First-principles data

* δ-Al$_{3}$Ni$_{2}$ (No. 164), P = 2 GPa: EAM (force field) volume 13 Å^3/atom
* rhombohedral lanthanum oxide fluoride: PET-OMAD-S (machine-learned potential) volume 16 Å^3/atom [lab value: volume 15.96 Å³/atom (diffraction)]
* rutile platinic oxide: PET-OMAD-S (machine-learned potential) volume 11 Å^3/atom
* half-Heusler titanium cobalt antimonide, P = 2 GPa: LDA volume 16 Å^3/atom
* zincblende magnesium selenide: PBE+D3(BJ) volume 27 Å^3/atom
* RuCuTi2 (P4/mmm): PW91 volume 15 Å^3/atom
* half-Heusler LiAlSi, P = 2.5 GPa: PBEsol volume 17 Å^3/atom [lab value: LiAlSi (F-43m) at ambient pressure: volume 17.38 Å³/atom (diffraction)]
* rutile plumbic oxide, P = 6 GPa: WC volume 14 Å^3/atom [lab value: PbO2 (P42/mnm) at ambient pressure: volume 13.88 Å³/atom (diffraction)]
* wurtzite germanium carbide (No. 186), biaxial ε$_{∥}$ = -1%, (0001) plane: GFN1-xTB (tight binding) volume 12 Å^3/atom
* B$_{3}$N$_{2}$As (No. 119): PET-OMAD-S (machine-learned potential) volume 8 Å^3/atom
* CsCl-type RuTi: r2SCAN volume 14 Å^3/atom [lab value: volume 14.42 Å³/atom (diffraction)]
* hexagonal zinc telluride (No. 186), biaxial ε$_{∥}$ = -2.4%, (0001) plane: AM05 volume 27 Å^3/atom [lab value: unstrained ZnTe (P63mc): volume 27.59 Å³/atom (diffraction)]
* GaBNAs (P-6m2), +1% biaxial strain in the (0001) plane: PET-OMAD-S+D3(BJ) (machine-learned potential) volume 15 Å^3/atom
* rocksalt muriate of potash: LDA volume 28 Å^3/atom [lab value: volume 30.94 Å³/atom (diffraction)]
* cubic antiperovskite Ca$_{3}$NSb, +3.6% uniaxial deformation along [001]: MACE-MPA-0 (machine-learned potential) volume 24 Å^3/atom [lab value: unstrained Ca3NSb (Pm-3m): volume 22.87 Å³/atom (diffraction)]
* shandite-type Ni$_{3}$Sn$_{2}$S$_{2}$ (No. 166): r2SCAN volume 16 Å^3/atom [lab value: volume 16.25 Å³/atom (diffraction)]
* aluminium (No. 225), P = 12 GPa: PBEsol volume 14 Å^3/atom [lab value: Al (Fm-3m) at ambient pressure: volume 16.60 Å³/atom (diffraction)]
* MgZnSe2 (R3m): PBE volume 25 Å^3/atom
* fcc platinum: PBE volume 16 Å^3/atom [lab value: volume 15.08 Å³/atom (diffraction)]
* Ca$_{3}$GeAs (No. 221): PBEsol volume 32 Å^3/atom
* AlNbCN (No. 156): AM05 volume 12 Å^3/atom
* AlBN$_{2}$ (No. 115), biaxial ε$_{∥}$ = +1%, (110) plane: optB88-vdW volume 8 Å^3/atom
* B1 barium monoselenide, P = 2 GPa: PBEsol volume 34 Å^3/atom [lab value: BaSe (Fm-3m) at ambient pressure: volume 35.94 Å³/atom (diffraction)]
* TiNbC (No. 156): AM05 volume 13 Å^3/atom
* half-Heusler TiNiGe: LDA volume 14 Å^3/atom
* ordered Cd$_{0.5}$Zn$_{0.5}$Te (No. 156): PET-OMAD-S (machine-learned potential) volume 31 Å^3/atom
* L12 Ag3Mg (Pm-3m): PBEsol volume 17 Å^3/atom [lab value: volume 17.34 Å³/atom (diffraction)]
* ordered Sn$_{0.25}$Si$_{0.75}$ (No. 115): GFN1-xTB (tight binding) volume 24 Å^3/atom
* fcc copper: PBEsol volume 11 Å^3/atom [lab value: volume 11.81 Å³/atom (diffraction)]
* CsCl-type ruthenium monoaluminide: PBE volume 14 Å^3/atom [lab value: volume 13.39 Å³/atom (diffraction)]
* Mg$_{3}$NF$_{3}$ (No. 221): PET-OMAD-S (machine-learned potential) volume 11 Å^3/atom [lab value: volume 10.71 Å³/atom (diffraction)]
* L12 ScPt$_{3}$: r2SCAN volume 16 Å^3/atom [lab value: volume 15.50 Å³/atom (diffraction)]